At the r2SCAN+SOC level, CaAuZn2Ga in Fmm2 shows a mean atomic volume of 19 Å³/atom.
According to EAM (force field), PdCu8 in I4/mmm has a mean atomic volume of 12 Å³/atom.
According to SevenNet-0 (machine-learned potential), Ru3CuAl2 in P-3m1 has a mean atomic volume of 14 Å³/atom.
According to MACE-MPA-0 (machine-learned potential), SmCuSb2 in P4/nmm has a mean atomic volume of 24 Å³/atom.
At the BLYP+D3(BJ) level, Cs2PoI6 in Fm-3m shows a mean atomic volume of 46 Å³/atom. In experiments on it, the volume is 45.52 Å³/atom (diffraction).
According to DFT-r2SCAN, CuSbSe in Pnma has a mean atomic volume of 25 Å³/atom.
At the DFT-r2SCAN level, RbKCdO2 in I4mm shows a mean atomic volume of 23 Å³/atom.
According to PET-MAD-S 1.6 (machine-learned potential), Ba2AsH in P4/nmm has a mean atomic volume of 29 Å³/atom.
At the WC level, selenium (Se) in Pm-3m shows a mean atomic volume of 23 Å³/atom. In experiments on Se (P21/c), the volume is 28.47 Å³/atom (173 K, diffraction).
According to PET-OMat-S+D3(BJ) (machine-learned potential), AuAlTe2 in I-42d has a mean atomic volume of 30 Å³/atom.
At the DFT-r2SCAN level, tetragonal zircon BVO shows a mean atomic volume of 14 Å³/atom. Experiment gives it a volume of 14.63 Å³/atom (diffraction).
At the SevenNet-0 (machine-learned potential) level, CuInGa3 in P21/m shows a mean atomic volume of 19 Å³/atom.
According to DFT-PBEsol, CdAlSbS in R3m has a mean atomic volume of 27 Å³/atom.
According to MACE-MPA-0 (machine-learned potential), Bi2SO6 in C2/c has a mean atomic volume of 13 Å³/atom.
At the DFT-PBEsol level, ScTi2Ni3 in P4/mmm shows a mean atomic volume of 14 Å³/atom.
According to DFT-r2SCAN, Ni4CuAl5 in P4/mmm has a mean atomic volume of 12 Å³/atom.
At the BEEF-vdW level, Zr5ZnPb3 in P63/mcm shows a mean atomic volume of 23 Å³/atom.
According to SevenNet-l3i5 (machine-learned potential), Al2Ge2O7 in C2/c has a mean atomic volume of 12 Å³/atom. As measured, it has a volume of 11.39 Å³/atom (diffraction).
At the DFT (LDA) level, La3GeS2 in Immm shows a mean atomic volume of 26 Å³/atom.
According to rigid-ion Morse (force field), zirconium germanate (ZrGeO4) in P21/c has a mean atomic volume of 11 Å³/atom. Measurements on ZrGeO4 (I41/a) find a volume of 10.41 Å³/atom (diffraction).
According to DFT-PBEsol, Cu4Ag2Al9 in C2 has a mean atomic volume of 15 Å³/atom.
At the DFT-HSE06 level, Ba2AlInSn2H2 in Pm shows a mean atomic volume of 26 Å³/atom.
At the rVV10 level, antimony sulfide (Sb2S3) in P-1 shows a mean atomic volume of 29 Å³/atom. Experimentally, Sb2S3 (Pnma) has a volume of 24.41 Å³/atom (diffraction).
At the PET-OMat-S (machine-learned potential) level, MoCo3SiGe3 in P1 shows a mean atomic volume of 13 Å³/atom.
At the DFT-PBEsol level, RuH in Fm-3m shows a mean atomic volume of 8 Å³/atom.
According to r2SCAN+rVV10, Ca3Sn5GeP6 in Cm has a mean atomic volume of 24 Å³/atom.
According to SCAN, MgBeSi2As4 in I-4 has a mean atomic volume of 21 Å³/atom.
According to BEEF-vdW, La4H8BrCl3 in Pm has a mean atomic volume of 19 Å³/atom.
At the DFT-r2SCAN level, SrPtH4 in Immm shows a mean atomic volume of 12 Å³/atom.
According to DFT-PBEsol, V8Au2AlSiB4 in Imm2 has a mean atomic volume of 12 Å³/atom.
According to WC, ScAsO3 in R3m has a mean atomic volume of 14 Å³/atom.
According to r2SCAN+D3(BJ), Ga6Te3SeS2 in Cm has a mean atomic volume of 27 Å³/atom.